Computed values

* Al4As2GaP3 (space group Imm2, no. 44): PBE reciprocal of the direction-averaged inverse hole effective mass 0.398 m₀
* ClCr2F2N (space group Pmmm, no. 47): PBE net spin moment 0.78 Bohr magnetons per atom
* beta-N4Si3 (space group P6_3/m, no. 176), under biaxial strain of +0.8% in the (0001) plane: PBE+D3 energy difference ΔE with respect to the unstrained lattice 2.279 meV/atom, average in-plane stress (σxx + σyy)/2 (tensile > 0) 4.288 GPa
* O3PbZr (space group Amm2, no. 38), pressurized to 1.5 GPa: PBEsol length of lattice vector a 4.092 Å, unit-cell parameter b 5.838 Å, cell parameter along the c axis 5.953 Å, crystallographic density Dx 8.089 g/cm3, mean nearest-neighbour distance 2.084 Å; vs experiment: O3PbZr (Pbam) at ambient pressure: density = 8.3 g/cm³; O3PbZr (Amm2): a = 4.134, b = 5.89, c = 5.897 Å (diffraction, on the paper's own axes)
* trigonal Se (space group P3_221, no. 154), under biaxial strain of -1% in the (0001) plane: r²SCAN+rVV10 energy difference ΔE with respect to the unstrained lattice 0.549 meV/atom, average in-plane stress (σxx + σyy)/2 (tensile > 0) -0.226 GPa
* SnGe2N4 (space group R3m), +0.8% biaxial strain in the (0001) plane: PBE average volume per atom 11.6 Å³/atom
* AlMo3Nb3Pt (space group R3, no. 146): r²SCAN (remark: doubtful: it includes the strain energy of another functional's geometry) formation energy from the elements -0.28 eV atom⁻¹
* AgH2N (space group I-4): PBEsol formation energy from the elements 0.12 eV atom⁻¹
* nickeline (AsNi) (space group P6_3/mmc, no. 194), pressurized to 5 GPa: PET-OMat-S (machine-learned potential) lowest optical phonon frequency at Γ (imaginary shown as negative) 136.8 cm^-1
* SrCaZr2O6 (space group I-42m), +1% uniaxial strain along [001]: PBEsol average transverse strain -0.278 %
* HSi3, nanosheet, biaxial strain ε∥ = -2%: PET-MAD-S 1.6 (machine-learned potential) lowest optical phonon frequency at Γ (imaginary shown as negative) 71.33 cm^-1
* WO3 (space group P-421m), +0.75% biaxial strain in the (001) plane: PET-OMAD-S (machine-learned potential) average volume per atom 14.0 Å³/atom; vs experiment: unstrained WO3 (P21/c): volume = 13.22 Å³/atom (diffraction)
* AlO3V (space group R3c, no. 161): r²SCAN (remark: doubtful: it includes the strain energy of another functional's geometry) formation energy from the elements -2.91 eV atom⁻¹
* HfO8Ti2Zr (space group C222, no. 21), ε_biax = +1.5% in the (001) plane, all other strains zero: B3LYP calculated band gap 3.99 eV
* HfN2Zr (space group P4/mmm, no. 123), under biaxial strain of +0.8% in the (001) plane: PET-MAD-S 1.6 (machine-learned potential) energy difference ΔE with respect to the unstrained lattice 2.555 meV/atom, average in-plane stress (σxx + σyy)/2 (tensile > 0) 4.216 GPa
* AlFe2La2Sn (space group Pnma, no. 62): PBE average volume per atom 21.6 Å³/atom